{"formula": "ceria (CeO₂)", "sg": "Fm3̄m", "xc": "DFT-r2SCAN", "shear modulus [GPa]": 78.2, "E-modulus [GPa]": 206, "measured": "shear modulus 82.7 GPa (cubic fluorite, ceramic, ultrasonic shear sound speed and XRD density), Young's modulus 200 GPa (ceramic, 297 K)"}
{"formula": "fluorite-type LaH2", "sg": "Fm-3m", "xc": "DFT-r2SCAN", "ρ [g/cc]": 5.15, "energy above the lowest-energy combination of other phases [meV per atom]": -17, "cohesive energy per atom [eV atom⁻¹]": 3.61, "density of states at the Fermi energy [per eV per atom]": 0.30, "measured": "density 5120 kg/m³"}
{"formula": "NiBi₂O₆", "sg": "P4₂/mnm", "xc": "r2SCAN+U", "shear modulus [GPa]": 67, "E-modulus [GPa]": 175}
{"formula": "Mg₃Rb₂H₈", "sg": "R3̄m", "case": "(0001) slab", "xc": "DFT-r2SCAN", "E_vac − E_VBM [eV]": 2.84}
{"formula": "Ruddlesden-Popper Ba2SnO4", "sg": "I4/mmm", "xc": "AFQMC on cohesion (with the RPA's size correction)", "AFQMC cohesive energy [eV atom⁻¹]": 5.23, "fraction of the cohesive energy due to electron correlation [%]": 40.3}
{"formula": "Pt₂SrB", "sg": "P6₂22", "case": "(213̄0) slab", "xc": "DFT-r2SCAN", "surface energy σ [J m⁻²]": 1.15}
{"formula": "CaPo", "sg": "Fm-3m", "xc": "r2SCAN+rVV10", "shear modulus [GPa]": 24, "E-modulus [GPa]": 59}
{"formula": "ScGeSe₃", "sg": "R3̄", "xc": "a calculation of effective masses (r2SCAN on HSE06+D3's structure, without spin-orbit coupling)", "smallest principal effective mass of holes [mₑ]": 0.95, "maximum eigenvalue of the hole effective-mass tensor [mₑ]": 1.27, "DOS effective mass m_d* for holes [mₑ]": 4.23, "energy separation to the next band at the valence band maximum [eV]": 0.01, "minimum energy spacing between the highest and second-highest valence bands near the band edge [eV]": 0.00, "depth of the highest opposite-spin valence state below the valence band maximum [eV]": 0.00}
{"formula": "sodium orthoantimonate", "sg": "P2/c", "xc": "DFT-r2SCAN", "ΔH_f [eV atom⁻¹]": -1.84, "measured": "Na3SbO4 (phase not stated): formation enthalpy -352 kcal/mol (298 K)"}
{"formula": "V₃CaO₈", "sg": "Cm", "xc": "DFT-r2SCAN", "volume per atom [Å³ per atom]": 12.9}
{"formula": "perovskite potassium vanadium trifluoride", "sg": "Pm3̄m", "xc": "r2SCAN+U", "volume per atom [Å³ per atom]": 14.2, "measured": "volume 14.10 Å³/atom (diffraction)"}
{"formula": "chalcopyrite-type zinc germanium phosphide", "case": "(0 0 1) slab", "xc": "DFT-r2SCAN", "surface energy σ [J m⁻²]": 1.00}
{"formula": "WTi₃C₄", "sg": "I4/mmm", "xc": "DFT-r2SCAN", "shear modulus [GPa]": 226, "E-modulus [GPa]": 542}
{"formula": "LaPd2Al2", "sg": "P4/nmm", "case": "(103) surface", "xc": "DFT-r2SCAN", "surface energy σ [J m⁻²]": 1.22}
{"formula": "Al₈Mn₄Ca", "sg": "I4/mmm", "xc": "DFT-PBEsol", "incompressibility [GPa]": 100}
{"formula": "CaAl12Si4O27", "sg": "P-3", "xc": "derived from diffusion Monte Carlo on cohesion (with LDA's fixed nodes) and from the RPA on formation and cohesion (on r2SCAN's orbitals)", "RPA underestimation of the cohesive energy [eV atom⁻¹]": 0.29}
{"formula": "AlGeTe", "sg": "R3̄m", "xc": "optB86b-vdW", "ΔH_f [eV atom⁻¹]": -0.28}
{"formula": "zinc-blende GaP", "sg": "F-43m", "xc": "the RPA on the bulk modulus (on r2SCAN's orbitals)", "B_RPA [GPa]": 91.9, "measured": "bulk modulus 89.3 GPa"}
{"formula": "RbSrCl3", "sg": "Pm-3m", "xc": "r2SCAN+rVV10", "total magnetic moment per atom [μ_B/atom]": 0.00}
{"formula": "YTlCs₂Br₆", "sg": "Fm3̄m", "case": "(3 1 1) slab", "xc": "r2SCAN+rVV10", "remark": "perhaps lowered by a distortion", "surface energy σ [J m⁻²]": 0.21}
{"formula": "orthorhombic lanthanum chromite", "xc": "r2SCAN+U", "ρ [g/cc]": 6.73, "measured": "density 6.7 g/cm³"}
{"formula": "Ruddlesden-Popper ZrBa₂O₄", "sg": "I4/mmm", "xc": "DFT-HSE06", "computed E_g (direct) [eV]": 4.81, "ρ [g/cc]": 6.07, "energy above the lowest-energy combination of other phases [meV per atom]": -10}
{"formula": "RaMg2Sb2", "sg": "P-3m1", "xc": "AFQMC on the volume (with the RPA's size correction and r2SCAN+rVV10's curve)", "AFQMC bulk modulus [GPa]": 38.6, "AFQMC atomic volume [Å³ per atom]": 33.11}
{"formula": "BaMg₂P₂O₈", "sg": "R3̄", "xc": "AFQMC on cohesion (against r2SCAN)", "cohesive energy correction ΔE_coh from AFQMC [eV atom⁻¹]": -0.04}